DFT results

Q: What does PET-MAD-S 1.6 (machine-learned potential) give for MoSn (P213)?
A: The mean atomic volume is 19 Å³ per atom.

In the lab, InSe (P-6m2) shows a band gap of 1.31 eV (4 K, near-band-edge photoluminescence peak).
Task: estimate the r2SCAN+rVV10 result for epsilon-InSe (P-6m2).
Answer: calculated band-gap energy 0.7 eV

Q: What does PBE give for ScMnPt (No. 38)?
A: The total magnetic moment per atom is 0.0 μB per atom.

Q: What does HSE06@PBE give for Ca3MgF8 (Cmmm) (-3% biaxial strain in the (010) plane, other dimensions held)?
A: The calculated band-gap energy is 8.9 eV.